Simulation summary

Formula, Symmetry, System, Functional, Remark, Volume [A^3/atom], measured
UAsTe, P4/nmm, +3% biaxial strain in the (001) plane, HISS, "doubtful: the run may have ended in a false, metastable or unconverged electronic or spin state", 26.4, unstrained UAsTe (P4/nmm): volume 25.36 Å³/atom (diffraction)
AgPt4La, F-43m, -, hybrid DFT (HSE06), -, 18.5, -